Calculated properties

Q: What does MACE-MPA-0 (machine-learned potential) give for FeCo2PtNi4 (space group P4mm) (remark: without LO-TO splitting)?
A: The highest zone-center phonon is 237 cm⁻¹.

Q: What does PBEsol give for tetragonal PrBi$_{2}$O$_{4}$I (space group No. 123) (pressurized to 4 GPa)?
A: The magnetic moment is 0.23 μB per atom.

Q: What does EAM (force field) give for Mo6CoCu (space group Pm-3)?
A: The lowest optical phonon at the zone centre (negative if imaginary) is 141.6 cm⁻¹.

Q: What does PBEsol+D3(BJ) give for trigonal InGa$_{3}$Sb$_{4}$ (space group No. 156)?
A: The formation energy is -0.03 eV per atom.

Task: estimate the PET-OMat-S (machine-learned potential) result for rocksalt indium monotelluride (pressurized to 2 GPa) (remark: without LO-TO splitting).
Answer: highest zone-center phonon 82 cm⁻¹

Task: estimate the PBE result for trigonal TaCSi (space group No. 153).
Answer: formation energy 0.42 eV per atom

Q: What does GLLB-SC give for monoclinic Cd$_{6}$ZnS$_{7}$ (space group No. 8)?
A: The calculated smallest direct gap is 2.454 eV.

Q: What does SevenNet-l3i5 (machine-learned potential) give for monoclinic InAl$_{3}$O$_{6}$ (space group No. 6)?
A: The lowest optical phonon at the zone centre (negative if imaginary) is -88.03 cm⁻¹.

Q: What does r2SCAN+rVV10 give for Al2O3 (space group R-3)?
A: The calculated band gap is 6.61 eV.
Experimentally, Al2O3 (α, R-3c) has a band gap of 8.8 eV (direct).

Task: estimate the SevenNet-l3i5+D3(BJ) (machine-learned potential) result for nevskite (BiSe) (space group P-3m1).
Answer: volume 29.2 Å³ per atom
In experiments on BiSe (Fm-3m), the volume is 26.87 Å³/atom (diffraction).

Q: What does PET-OMat-S (machine-learned potential) give for orthorhombic InAlN$_{2}$ (space group No. 26)?
A: The energy relative to the P3m1 order is -81.53 meV/atom.

Task: estimate the PBE+D3(BJ) result for TaMo3S6Se2 (space group Pm) (+1% biaxial strain in the (001) plane) (remark: doubtful).
Answer: density of states within about 0.4 eV of the Fermi level 0.249 states/eV per atom

Task: estimate the PBEsol result for orthorhombic Sc$_{3}$AlN$_{4}$ (space group No. 65) ((001) plane strained biaxially by +1.6%, remaining dimensions unchanged).
Answer: energy relative to the unstrained cell 8.299 meV/atom and mean in-plane stress, positive in tension 7.995 GPa

Task: estimate the PBE result for Au2Cu2InAl (space group P-6m2) (on the lattice of Co2Cu2InAl).
Answer: density of states at the Fermi level 0.172 states/eV per atom

Q: What does PBEsol give for rhombohedral PbSnSSe (space group No. 160) ((0001)-plane biaxial strain: -1.6%)?
A: The lattice constant a is 4.120 Å, the lattice constant c is 20.87 Å, the density is 7.096 g/cm³, the mean distance to the nearest neighbour is 2.909 Å, the shortest distance from Se to its first shell of neighbours is 2.954 Å and the longest distance from Se to its first shell of neighbours is 3.023 Å.

Q: What does PET-OMat-S+D3(BJ) (machine-learned potential) give for GaP (space group R-3m)?
A: The formation energy is -0.27 eV per atom.
In the lab, GaP (sphalerite, F-43m) shows a formation enthalpy of -24.4 kcal/mol (298 K, dissociation pressure).

Q: What does PBEsol give for Heusler MnRu2Si (space group Fm-3m) (+1.5% biaxial strain in the (001) plane)?
A: The calculated band gap is 0.00 eV.

Q: What does PBE+D3(BJ) give for chalcopyrite CuGaSe2 (space group I-42d) (+1% uniaxial strain along [001])?
A: The volume is 21.8 Å³ per atom.
In experiments on unstrained CuGaSe2 (I-42d), the volume is 21.76 Å³/atom (293 K, diffraction).

Task: estimate the SevenNet-0+D3(BJ) (machine-learned potential) result for rhombohedral lithium bismuthate (space group No. 167).
Answer: shear modulus (Hill average) 51.61 GPa, Young's modulus (Hill average) 132.5 GPa, elastic constant C11 183.9 GPa, elastic constant C12 78.06 GPa, elastic constant C13 70.13 GPa and elastic constant C33 130.6 GPa

Q: What does LDA give for a 2D slab of CuSbBr$_{4}$?
A: The hole mass (harmonic mean over directions) is 0.900 m_e.

Task: estimate the PBE+U result for orthorhombic VReO$_{4}$ (space group No. 63).
Answer: lattice constant a 5.710 Å, lattice constant b 13.71 Å and lattice constant c 6.681 Å

Q: What does PBE give for ferroelectric lithium niobate?
A: The calculated smallest direct gap is 3.576 eV.
In experiments on it, the smallest direct gap is 4.3 eV (single crystal, 298 K, direct transition).

Q: What does PET-MAD-S 1.6+D3(BJ) (machine-learned potential) give for tetragonal titanium dioxide (space group No. 137) (remark: doubtful: the cell is unstable against strain in DFT)?
A: The elastic constant C11 is 283.1 GPa, the elastic constant C12 is 334.2 GPa, the elastic constant C13 is 68.61 GPa, the elastic constant C33 is 194.1 GPa and the elastic constant C44 is -143.3 GPa.

Q: What does PBEsol give for Al3GaSb2As2 (space group Cmm2)?
A: The hole mass (harmonic mean over directions) is 0.163 m_e.

Task: estimate the bond-order (force field) result for Cd4ZnTe5 (space group Imm2).
Answer: volume 32.6 Å³ per atom

Task: estimate the MACE-MPA-0 (machine-learned potential) result for tetragonal Fe$_{2}$Co$_{2}$MnNi (space group No. 123).
Answer: shear modulus (Hill average) 71.40 GPa, Young's modulus (Hill average) 188.8 GPa, elastic constant C11 223.5 GPa, elastic constant C12 165.2 GPa, elastic constant C13 154.4 GPa and elastic constant C33 202.3 GPa

Task: estimate the PBE result for trigonal Mg$_{4}$S$_{2}$SeTe (space group No. 156) ((0001)-plane biaxial strain: -1.5%) (remark: doubtful).
Answer: static dielectric constant 7.4

Q: What does LDA give for LaIrGe3 (space group I4mm)?
A: The volume is 19.4 Å³ per atom.

Q: What does PBEsol give for tetragonal Rb$_{3}$CrCl$_{6}$ (space group No. 139)?
A: The magnetic moment is 0.30 μB per atom.

Task: estimate the PBE result for trigonal Cd₃SSeTe (space group P3m1, no. 156) (fixed Hg₃SSeTe cell).
Answer: bulk modulus 37 GPa

Task: estimate the PBE result for SnSi2O6 (space group C222) (at 7.5 GPa).
Answer: lattice constant a 5.174 Å, lattice constant b 8.839 Å, lattice constant c 5.895 Å, density 3.337 g/cm³, mean distance to the nearest neighbour 1.642 Å and shortest distance from Sn to its first shell of neighbours 1.931 Å

Q: What does PBE give for hexagonal silver oxide (space group No. 164) (+2% strain along the [11$\bar{2}$0] axis, no transverse cell relaxation)?
A: The density of states at the Fermi level is 0.705 states/eV per atom, the mean Fermi velocity is 3.399 10⁵ m/s, the energy relative to the unstrained cell is 1.774 meV/atom and the uniaxial stress, positive in tension is 2.126 GPa.